Ba2VO4 [I4/mmm] by r2SCAN+U+rVV10 => net spin moment 0.00 Bohr magnetons per atom
Al2OsWSi2 [P4/mmm] by DFT-r2SCAN => heat of formation -0.42 eV atom⁻¹
GdMg3Rh3 [R3c] by DFT-PBE => V/N 18.4 Å3/atom
DyHTe [P-6m2] by DFT-PBE => ρ_calc 8.28 g/cm^3, E_hull (compound itself excluded from the hull) -97 meV per atom
BiLuTe2S [R3m] by r2SCAN+D4 => net spin moment 0.00 Bohr magnetons per atom
Ni3SbO6 [P1] by r2SCAN+U => ρ_calc 6.37 g/cm^3, E_hull (compound itself excluded from the hull) 29 meV per atom
Ni6FeV [Fm-3m] by r2SCAN+rVV10 => V/N 10.8 Å3/atom
A15 IrV3 by DFT-r2SCAN => bulk modulus 257 GPa
FeTlS2 [C2/m] by DFT-r2SCAN => maximum local magnetic moment 3.18 μB, magnetisation μ_0M 0.00 T, FM stabilisation energy against the most favourable competing order -567 meV per magnetic atom [experimental value: ordered moment 1.85 μB (for Fe)]
GaZn2TlTe4 [Ama2] by DFT-HSE06 => calculated E_g (direct) 2.31 eV
RbTaBr6 [F-43m] by HSEsol => heat of formation -1.28 eV atom⁻¹
Zr7H8 [R-3m] by DFT-r2SCAN => V/N 12.2 Å3/atom
GaBaSiH [P63/mmc] by DFT-r2SCAN => V/N 20.8 Å3/atom [experimental value: GaBaSiH (P3m1): volume 21.11 Å³/atom (diffraction)]
ZrOs2Si [Fm-3m], no spin by DFT-r2SCAN => shear modulus μ 110 GPa, Young's modulus of elasticity 288 GPa
Sr2SbI [I41/amd] by DFT-HSE06 => calculated E_g (direct) 1.59 eV
ZrEuSe3 [Pnma] by DFT-r2SCAN (remark: the magnetic order is undecided) => net spin moment 0.00 Bohr magnetons per atom
W2K4OCl10 [I4/mmm] by r2SCAN+rVV10 => heat of formation -1.83 eV atom⁻¹
MnVTa [Imma] by DFT-PBEsol => ρ_calc 11.63 g/cm^3, DOS(E_F) 0.92 per eV per atom
BeTi [Pm-3m] by r2SCAN+rVV10 => V/N 12.5 Å3/atom
alpha-GeSe [Pnma] by r2SCAN+rVV10 => V/N 23.4 Å3/atom [experimental value: volume 22.57 Å³/atom (diffraction)]
Y7Ni8Zn14 [Fm-3m] by DFT-r2SCAN => V/N 16.6 Å3/atom
Os3ReSi3As [R3] by r2SCAN+rVV10 => net spin moment 0.00 Bohr magnetons per atom
BiNaCs2I6 [I4/m] by DFT-HSE06 => calculated E_g (direct) 3.33 eV
NaBC2 [C2] by DFT-r2SCAN => V/N 9.9 Å3/atom
AuCuK2Cl6 [I4/mmm] by r2SCAN+rVV10 => ρ_calc 3.67 g/cm^3, E_hull (compound itself excluded from the hull) 20 meV per atom, cohesive energy (E_coh) 3.08 eV atom⁻¹
Zn3Ni3Co2Se8 [P-4] by DFT-r2SCAN => V/N 21.3 Å3/atom
NaOH [P213] by r2SCAN+rVV10 => heat of formation -1.43 eV atom⁻¹ [experimental value: NaOH (α, Cmcm): formation enthalpy -426.6 kJ/mol (298 K)]
GaHg2AgTe4 [P-4m2] by DFT-r2SCAN => ρ_calc 6.72 g/cm^3, E_hull (compound itself excluded from the hull) 83 meV per atom, cohesive energy (E_coh) 2.15 eV atom⁻¹, DOS(E_F) 0.19 per eV per atom
double perovskite MoMnBa2O6 by DFT-PBE => heat of formation -2.35 eV atom⁻¹
K2AgTaSe4 [Fddd] by r2SCAN+rVV10 => net spin moment 0.00 Bohr magnetons per atom
Cd4Ga3Al5S16 [I-4] by a learned potential, harmonic, on a structure that the potential relaxed and DFT didn't => frequency of the softest zone-centre optic mode with a machine-learning interatomic potential (negative when imaginary) 61 cm-1, MLIP highest zone-center phonon frequency without the non-analytical correction 492 cm-1, lowest cell-doubling zone-boundary phonon frequency (MLIP, imaginary modes shown as negative) 45 cm-1, largest imaginary phonon frequency from a machine-learning potential (given as negative, 0 if none) 0 cm-1, phonon ω_max (MLIP) 502 cm-1, ⟨ω_ph⟩ (ML potential) 248 cm-1
TaGaF6 [R3], no spin by DFT-r2SCAN => V/N 18.2 Å3/atom